Calculated properties

Crystal & Symmetry & Theory & Energy of formation [eV per atom] & experiment \\
\hline
ZrTiZn17 & R3m & DFT-r2SCAN & -0.13 & - \\
Ba$_{2}$YZn$_{6}$ & P6/mmm & DFT-r2SCAN & -0.20 & - \\
ZrNi$_{6}$Al & P4/mmm & DFT-r2SCAN & -0.42 & - \\
MgRh$_{2}$Cu & P4/mmm & DFT-r2SCAN & -0.17 & - \\
SrMg$_{2}$Pd$_{2}$Sn$_{2}$ & R$\bar{3}$m & DFT-r2SCAN & -0.62 & - \\
TlBi$_{2}$ & P6/mmm & r²SCAN+rVV10 & 0.00 & - \\
knebelite (MnFeSiO$_{4}$) & - & r²SCAN+U & -2.36 & - \\
U3Si & Pm-3m & DFT-r2SCAN & -0.22 & U3Si (I4/mcm): formation enthalpy = -100 kJ/mol (fluorine bomb calorimetry) \\